Simulation summary

Ta3Mo [P4/mmm] by EAM (force field) (remark: without LO-TO splitting) => highest Γ-point phonon frequency 200 1/cm
TaNbN2 (tantalum niobium nitride) [Pmm2], (001) in-plane biaxial strain of +3%, no out-of-plane cell relaxation by PBEsol => calculated energy gap 0.00 eV
InBNSb [P3m1] by vdW-DF-C09 => density of states within about 0.2 eV of the Fermi energy 0.128 states/eV per atom
Ti4VCN4 [R3m] by GFN1-xTB (tight binding) => modulus of rigidity (Hill average) 108.4 GPa, VRH-averaged elastic modulus E 282.4 GPa, single-crystal elastic constant C11 400.8 GPa, single-crystal elastic constant C12 193.1 GPa, single-crystal elastic constant C13 151.3 GPa, single-crystal elastic constant C33 363.1 GPa
GaB5N3Sb3 [P-6m2] by PET-OMat-S (machine-learned potential) (remark: doubtful: it includes the strain energy of another functional's geometry) => ΔHf 1.22 eV/atom
CrNi3Tl2Se4 (chromium nickel thallium selenide) [P-4m2] by PBE => net spin moment 0.22 μB per atom
CeB2C2 [P4/mbm] by PBE (remark: doubtful) => density of states within about 0.2 eV of the Fermi energy 0.884 states/eV per atom
In2Ga2SSe3, sheet by PBE+D3(BJ) (remark: doubtful: it includes the strain energy of another functional's geometry) => ΔHf -0.47 eV/atom
GeWO5 [Pmma] by PBE => ΔHf -1.70 eV/atom
LaYO3 (lanthanum yttrium oxide) [P-3m1], biaxial ε∥ = -0.8%, (0001) plane by HSE06@PBE => calculated energy gap 5.73 eV
FePt2Ni [Pmmm], -2.4% uniaxial strain along [001] by PBEsol => net spin moment 0.99 μB per atom
β-BiI, (001) in-plane biaxial strain of +4.5%, no out-of-plane cell relaxation by HSE06 => calculated energy gap 0.91 eV [measured: BiI (C2/m): band gap = 0.12 eV (at 316 K, by angle-resolved photoemission, on a single crystal)]
MnPtTe2 [P-3m1] by MACE-MPA-0 (machine-learned potential) => ΔHf -0.19 eV/atom
SnBi2Te4 (tin bismuth telluride) [F222] by PET-OMAD-S (machine-learned potential) => V/N 33.9 Å3/atom
In8Te2Se5S [P3m1] by PET-MAD-S 1.6+D3(BJ) (machine-learned potential) => modulus of rigidity (Hill average) 14.61 GPa, VRH-averaged elastic modulus E 37.29 GPa, single-crystal elastic constant C11 64.57 GPa, single-crystal elastic constant C12 21.65 GPa, single-crystal elastic constant C13 12.37 GPa, single-crystal elastic constant C33 38.67 GPa
PbSn4S5 (lead tin sulfide) [I4/mmm] by r²SCAN+rVV10 (remark: doubtful: it includes the strain energy of another functional's geometry) => ΔHf -0.52 eV/atom